Simulation summary

Measurements on Ga2AlN3 (alloy, P63mc) find a band gap of 4.09 eV (film, photoluminescence peak). HSE06@PBE gives Ga2AlN3 [Immm] (-1% uniaxial strain along [100]) a calculated band gap of 2.5 eV. Experiment gives Ga0.25Al0.75N (alloy, wurtzite, P63mc) a band gap of 5.25 eV (film, 300 K, deep-UV photoluminescence). GLLB-SC predicts that monoclinic ordered Ga$_{0.25}$Al$_{0.75}$N [Pm, #6] (+3.6% strain applied along the [100] axis) has a calculated band gap of 5.1 eV. HSE06 hybrid DFT gives Ga3PAs2 [P3m1] (on the lattice of In3PAs2) a calculated band gap of 0.0 eV. HSE06 hybrid DFT gives tetragonal Pb$_3$HfTi$_2$O$_9$ [P4mm, #99] a calculated band gap of 2.9 eV. HSE06@PBE gives rock-salt NaH (+2.4% strain applied along the [001] axis) a calculated band gap of 4.8 eV. GW (G0W0@PBE) gives tetragonal HfSnO$_4$ [P-4m2, #115] a calculated band gap of 2.9 eV. rVV10 predicts that rhombohedral NbSSe [R3m, #160] has a calculated band gap of 0.0 eV. DFT-LDA gives trigonal PbAl$_2$CGe [P3m1, #156] a calculated band gap of 0.0 eV. GW (G0W0@PBE) gives cubic ordered RbTa$_{0.5}$Nb$_{0.5}$O$_3$ [Fm-3m, #225] (constrained to the K$_2$TaNbO$_6$ lattice) a calculated band gap of 2.7 eV. When Cd0.5Zn0.5S0.5Se0.5 (wurtzite, P63mc) is measured, the band gap is 2.43 eV (film, 300 K, optical transmission). HSE06@PBE gives trigonal ordered Cd$_{0.5}$Zn$_{0.5}$S$_{0.5}$Se$_{0.5}$ [P3m1, #156] a calculated band gap of 2.0 eV. DFT (PBE) gives cubic MgNiCr$_4$O$_8$ [F-43m, #216] (+2.4% (111) biaxial strain) a calculated band gap of 0.0 eV. Experiment gives unstrained Ca2CuO3 (Immm) a band gap of 1.7 eV (electron spectroscopy). r2SCAN meta-GGA gives orthorhombic Ca$_2$CuO$_3$ [Immm, #71] (under +3.6% shear between [001] and [100]) a calculated band gap of 0.0 eV. DFT (PBE) gives alpha-CdSO4 [Pmn21] (+3% biaxial strain in the (001) plane) a calculated band gap of 2.8 eV. DFT (PBE) predicts that Li2Ta2P3Cl3 [Amm2] has a calculated band gap of 0.0 eV. SCAN predicts that orthorhombic ordered Hf$_{0.25}$Zr$_{0.375}$Ti$_{0.375}$Si [Pmm2, #25] (12 GPa) has a calculated band gap of 0.0 eV. DFT (PBE) gives orthorhombic GeHfO$_4$ [Cmmm, #65] (constrained to the GeTiO$_4$ lattice) a calculated band gap of 2.0 eV. PBEsol+D3(BJ) gives monoclinic ordered In$_{0.8}$Ga$_{0.2}$P$_{0.6}$Sb$_{0.4}$ [Cm, #8] a calculated band gap of 0.0 eV. Experimentally, ZnSnAs2 (high-temperature) has a band gap of 0.7 eV (298 K, approximate). PBE0 predicts that tetragonal ZnSnAs$_2$ [P-4m2, #115] has a calculated band gap of 1.0 eV. DFT (PBE) gives cubic Cr$_3$PtN [Pm-3m, #221] (+2.4% (111) biaxial strain) a calculated band gap of 0.0 eV. GW (G0W0@PBE) gives trigonal SrCd$_2$As$_2$ [P-3m1, #164] a calculated band gap of 0.7 eV. r2SCAN+D3(BJ)-ATM predicts that monoclinic PdAu$_4$Cu$_3$Sn$_4$ [C2/m, #12] has a calculated band gap of 0.0 eV. DFT (PBE) predicts that LaAu3Al7 [R-3c] has a calculated band gap of 0.0 eV. As measured, WSSe (P3m1) has an optical gap of 1.84 eV (film, 1 layer, photoluminescence band centre). r2SCAN meta-GGA predicts that trigonal WSSe [P-3m1, #164] has a calculated band gap of 0.4 eV. revPBE gives ordered TiNCl0.5Br0.5 [Pmm2] a calculated band gap of 0.6 eV.